DFT results

* 1T-zirconium disulphide: MS2 (remark: without LO-TO splitting) maximum zone-center phonon frequency (no LO-TO splitting) 332 cm-1; vs observed: highest zone-centre phonon = 335 cm⁻¹ (Raman at room temperature)
* Tm-In compound TmIn3 in No. 221: rVV10 a 4.652 Å; vs observed: a = 4.561 Å (ordered Cu3Au type)
* Bi6Cu3S10I in Pnma: r²SCAN+D4 ΔE_f -0.40 eV/atom
* KOH (caustic potash) in No. 14: GGA-PBE ΔE_f -1.33 eV/atom; vs observed: KOH (P21/m): formation enthalpy = -425.85 kJ/mol (298 K)
* Ru-Ga compound RuGa2 in No. 70: GGA-PBEsol a 4.716 Å, b-axis length 8.137 Å, unit-cell parameter c 8.667 Å; vs observed: a = 8.19, c = 8.712 Å (orthorhombic TiSi2 type, ceramic, powder XRD, on the paper's own axes)
* Rb2Zn3(SeO3)4 in No. 14: revTPSS mean atomic volume 18.6 A^3/atom; vs observed: volume = 17.32 Å³/atom (293 K, diffraction)
* Cs2AgF4 in Cmce: PBE+D3 local spin moment on Ag 0.46 μ_B
* BaDy2CuO5 in Pnma: GGA-PBEsol ΔE_f -2.80 eV/atom
* MgAgAs-type hafnium nickel stannide: r²SCAN+D4 calculated minimum direct energy gap 1.41 eV
* CeB6 (cerium hexaboride) in No. 221: LAK (remark: in its own antiferromagnetic order) net magnetic moment μ 0.00 μB/atom
* cerium rhodium arsenide (CeRhAs) in No. 62: LDA local spin moment on Ce 0.00 μ_B
* perovskite potassium trifluorocuprate(II) in No. 140: vdW-DF2 ΔE_f -2.39 eV/atom
* monoclinic magnesium wolframate: optB86b-vdW (remark: without LO-TO splitting) maximum zone-center phonon frequency (no LO-TO splitting) 898 cm-1; vs observed: highest zone-centre phonon = 917 cm⁻¹ (Raman spectroscopy)
* MoI2 (molybdenum(II) iodide) in No. 64: SCAN ΔE_f -0.42 eV/atom; vs observed: formation enthalpy = -105 kJ/mol
* MgCu2-type CaAl2: vdW-DF2 ΔE_f -0.39 eV/atom; vs observed: formation enthalpy = -100 kJ/mol
* KSb5S8 in No. 7: vdW-DF3-opt2 mean atomic volume 25.4 A^3/atom